DFT results

Crystal; Space group; Case; Theory; Remark; Result; expt.
beryllium iodide; I4_1/acd, No. 142; -; PBE0; it relaxed far from the starting structure; "cell length a 13.077 Å; c 21.115 Å"; a = 12.19, c = 21.325 Å (diffraction)
Magnéli phase V5O9; P-1, No. 2; -; PBE+U; -; V/N 10.5 A^3/atom; volume = 9.99 Å³/atom (diffraction)
CsCl-type cesium iodide; Pm-3m, No. 221; -; GGA-PBE; -; "elastic constant C33 21.2 GPa; elastic constant C44 4.1 GPa; elastic constant C66 4.1 GPa"; C44 = 8.25 GPa (single crystal, 4.2 K)
mullite-type Bi2Fe4O9; -; -; rev-vdW-DF2; -; V/N 13.5 A^3/atom; volume = 13.43 Å³/atom (diffraction)
cubic perovskite cesium calcium chloride; -; -; AM05; -; calculated energy band gap 5.45 eV; -
rock salt barium telluride; Fm-3m, No. 225; -; AM05; -; enthalpy of formation -1.77 eV atom⁻¹; formation enthalpy = -269.6 kJ/mol
AuGa2; Fm-3m; -; revTPSS; -; V/N 18.7 A^3/atom; volume = 18.57 Å³/atom (diffraction)
Cs2W3O9(TeO3); P63; -; vdW-DF-cx; -; "orientation-averaged shear modulus G 32.4 GPa; Young's modulus (isotropic average) 81.7 GPa; Poisson's ratio of a randomly oriented polycrystal 0.263; elastic constant C11 163 GPa; elastic constant C12 60.3 GPa; elastic constant C13 29.7 GPa"; -
mercury indium sulfide thiospinel; -; based on the r2SCAN crystal structure; DD-RSH-CAM with spin-orbit coupling; -; calculated energy band gap 1.67 eV; band gap = 2.0 eV (spinel, 300 K, direct, optical)
marcasite-type osmium diphosphide; -; -; r²SCAN; -; "unit-cell edge length b 5.907 Å; c 2.942 Å"; a = 5.101, b = 5.902, c = 2.918 Å (diffraction, on the paper's own axes)
K4Ge(P2S6)2; C2/c, No. 15; -; revPBE; it relaxed far from the starting structure; V/N 34.5 A^3/atom; volume = 25.91 Å³/atom (293 K, diffraction)
LiN3; C2/m; -; HSE; -; calculated energy band gap 5.06 eV; -
cubic iron germanide; -; -; BEEF-vdW; -; Fe spin moment 1.30 μB; ordered moment = 1 μB (cubic B20, for Fe, quoted from earlier work)
calcite-type manganese carbonate; -; -; r²SCAN; -; V/N 10.2 A^3/atom; volume = 10.29 Å³/atom (295 K, diffraction)
GdVO4; I41/amd; -; r²SCAN+rVV10; -; Gd spin moment 6.87 μB; -
molybdenum borocarbide; Cmcm, No. 63; -; revTPSS; -; "orientation-averaged shear modulus G 201 GPa; Young's modulus (isotropic average) 502 GPa; Poisson's ratio of a randomly oriented polycrystal 0.252; elastic constant C11 559 GPa; elastic constant C12 212 GPa; elastic constant C13 235 GPa"; Young's modulus = 460 GPa (orthorhombic)
BiVO2(SeO3)2; P2_1/c, No. 14; -; HSE; it relaxed far from the starting structure; enthalpy of formation -1.31 eV atom⁻¹; -
molybdenum diiodide; Cmce, No. 64; -; r²SCAN0; -; enthalpy of formation -0.55 eV atom⁻¹; formation enthalpy = -105 kJ/mol
tetraberyllium boride; P4/nmm, No. 129; -; HSE06+D3; -; "elastic constant C33 352 GPa; elastic constant C44 201 GPa; elastic constant C66 129 GPa"; -
Sr2CuO2Br2; I4/mmm; on the r2SCAN+U+rVV10 structure; r²SCAN+U+rVV10 with independent particles and G0W0's gap, at long wavelengths; -; "refractive index n 2.05; birefringence 0.167"; -
strontium nitrate; Pa-3, No. 205; -; r²SCAN+D3; of the electrons alone, at long wavelengths; "refractive index n 1.58; birefringence 0.000"; refractive index = 1.5878 (cubic, at 589 nm)
Cu2MgSiS4; Pmn21; -; rVV10; -; "cell length a 7.613 Å; unit-cell edge length b 6.481 Å; c 6.243 Å"; a = 7.563, b = 6.448, c = 6.179 Å (single crystal, single-crystal X-ray diffraction, on the paper's own axes)
CuAl2-type diiron boride; -; -; HSEsol; -; net spin moment 1.69 μB/atom; saturation moment per atom = 1.27 μB (extrapolated to 0 K)
calcite-type cadmium carbonate; -; -; PET-OMat (a learned potential that was trained on PBE), at its own relaxed structure and not DFT's; -; V/N 12.1 A^3/atom; volume = 11.39 Å³/atom (diffraction)